1. β-quartz silica, -0.8% (0001) biaxial strain: Vashishta (force field) lowest q = 0 optical phonon frequency ν_opt (minus sign if imaginary) -104.6 cm⁻¹
2. Mg1 Ni1 O2 (R-3m): PBEsol lowest q = 0 optical phonon frequency ν_opt (minus sign if imaginary) 235.1 cm⁻¹
3. IrPtAgAl (P4mm): PBE lowest q = 0 optical phonon frequency ν_opt (minus sign if imaginary) 70.81 cm⁻¹
4. Ag1 Ru3 (Pm-3m): PBEsol lowest q = 0 optical phonon frequency ν_opt (minus sign if imaginary) 96.69 cm⁻¹
5. WRe2 (Fmmm): PET-OMat-S (machine-learned potential) lowest q = 0 optical phonon frequency ν_opt (minus sign if imaginary) -91.22 cm⁻¹
6. sodium bismuth titanate (P4mm), +1.5% biaxial strain in (001), no Poisson relaxation: LDA lowest q = 0 optical phonon frequency ν_opt (minus sign if imaginary) 47.91 cm⁻¹, average high-frequency dielectric constant 6.042, static refractive index n(0) averaged over directions 2.458, double refraction (ne − no) -0.080; vs experiment: NaBiTi2O6 (alloy, R3c): refractive index 2.321 (film, transmission fringes)
7. fluorite-type Al2Cu (Fm-3m), +1.5% biaxial strain in the (001) plane: PBEsol lowest q = 0 optical phonon frequency ν_opt (minus sign if imaginary) 254.0 cm⁻¹
8. MgZnSi2O6 (R3): MACE-MPA-0 (machine-learned potential) lowest q = 0 optical phonon frequency ν_opt (minus sign if imaginary) 136.0 cm⁻¹
9. Au1 H2 Zn1 (P4/mmm): PET-OMAD-S (machine-learned potential) (remark: doubtful: it relaxed to a cell whose proportions differ from the given one's by over 8%) lowest q = 0 optical phonon frequency ν_opt (minus sign if imaginary) -525.8 cm⁻¹
10. chalcopyrite copper gallium diselenide, under uniaxial strain of -0.5% in the [001] direction: PET-OMAD-S+D3(BJ) (machine-learned potential) lowest q = 0 optical phonon frequency ν_opt (minus sign if imaginary) 54.82 cm⁻¹
11. YSc2InN4 (I-4m2): PET-OMAD-S+D3(BJ) (machine-learned potential) lowest q = 0 optical phonon frequency ν_opt (minus sign if imaginary) 141.6 cm⁻¹
12. As2 In6 P1 Sb3 (P31m): SevenNet-l3i5 (machine-learned potential) lowest q = 0 optical phonon frequency ν_opt (minus sign if imaginary) 41.70 cm⁻¹
13. O6 Sn2 Ti1 Zr1 (Pmm2): PBEsol lowest q = 0 optical phonon frequency ν_opt (minus sign if imaginary) -64.27 cm⁻¹, average high-frequency dielectric constant 6.808, static refractive index n(0) averaged over directions 2.609
14. Ba2ZrSnO6 (Fm-3m): PBE lowest q = 0 optical phonon frequency ν_opt (minus sign if imaginary) 68.13 cm⁻¹, average high-frequency dielectric constant 4.632, static refractive index n(0) averaged over directions 2.152, double refraction (ne − no) 0.000
15. Nb1 P2 Ta1 (Imm2), +2.4% (010) biaxial strain: PBE lowest q = 0 optical phonon frequency ν_opt (minus sign if imaginary) 149.7 cm⁻¹
16. As1 In2 N1 (Pmn2_1): MACE-MPA-0 (machine-learned potential) lowest q = 0 optical phonon frequency ν_opt (minus sign if imaginary) 42.87 cm⁻¹
17. HfNbTi2O8 (Cmm2): SevenNet-0 (machine-learned potential) lowest q = 0 optical phonon frequency ν_opt (minus sign if imaginary) 74.60 cm⁻¹
18. As1 Mg10 Zn1 (Amm2): SevenNet-l3i5 (machine-learned potential) (remark: doubtful: it relaxed to a cell whose proportions differ from the given one's by over 8%) lowest q = 0 optical phonon frequency ν_opt (minus sign if imaginary) 40.26 cm⁻¹
19. Se1 Sn5 Te4 (I4/mmm): rev-vdW-DF2 lowest q = 0 optical phonon frequency ν_opt (minus sign if imaginary) -62.53 cm⁻¹
20. As1 B1 In1 P1 (R3m): PBE+D3(BJ) lowest q = 0 optical phonon frequency ν_opt (minus sign if imaginary) 70.20 cm⁻¹
21. Ge1 Si2 Sn1 (P3m1): PBE lowest q = 0 optical phonon frequency ν_opt (minus sign if imaginary) 58.27 cm⁻¹
22. Hf1 I8 Sn1 (P2): PET-MAD-S 1.6+D3(BJ) (machine-learned potential) lowest q = 0 optical phonon frequency ν_opt (minus sign if imaginary) 30.07 cm⁻¹
23. CuPt-ordered GaAlAs2, under uniaxial strain of +1.5% in the [1-100] direction: PET-OMat-S (machine-learned potential) lowest q = 0 optical phonon frequency ν_opt (minus sign if imaginary) 64.42 cm⁻¹
24. rutile germanium dioxide, [001] axis strained by -3.6%, remaining dimensions unchanged: rigid-ion Morse (force field) lowest q = 0 optical phonon frequency ν_opt (minus sign if imaginary) 238.4 cm⁻¹
25. Al7 Ga1 P8 (Pm), under uniaxial strain of -1% in the [010] direction: r2SCAN lowest q = 0 optical phonon frequency ν_opt (minus sign if imaginary) 99.18 cm⁻¹, average high-frequency dielectric constant 7.612, static refractive index n(0) averaged over directions 2.759
26. Co2 Cu2 Ni1 (R3m): MACE-MPA-0 (machine-learned potential) lowest q = 0 optical phonon frequency ν_opt (minus sign if imaginary) 77.21 cm⁻¹
27. Ge5 Si1 (P3m1), -2% (0001) biaxial strain: PET-MAD-S 1.6 (machine-learned potential) lowest q = 0 optical phonon frequency ν_opt (minus sign if imaginary) 58.92 cm⁻¹
28. Ge3Si (P3m1), +1.5% biaxial strain in the (0001) plane: GFN1-xTB (tight binding) lowest q = 0 optical phonon frequency ν_opt (minus sign if imaginary) 43.22 cm⁻¹
29. Cd1 Mn2 Ni1 Sb2 (R3m): MACE-MPA-0 (machine-learned potential) lowest q = 0 optical phonon frequency ν_opt (minus sign if imaginary) 52.93 cm⁻¹
30. Mo1 Te4 W1 (P-6m2): optB88-vdW lowest q = 0 optical phonon frequency ν_opt (minus sign if imaginary) 21.40 cm⁻¹
31. cubic lanthanum aluminate (Pm-3m), under uniaxial strain of -4.5% in the [111] direction: SevenNet-l3i5 (machine-learned potential) lowest q = 0 optical phonon frequency ν_opt (minus sign if imaginary) 117.5 cm⁻¹
32. Pb1 S1 Sn1 Te1 (C2/m): LDA lowest q = 0 optical phonon frequency ν_opt (minus sign if imaginary) -28.16 cm⁻¹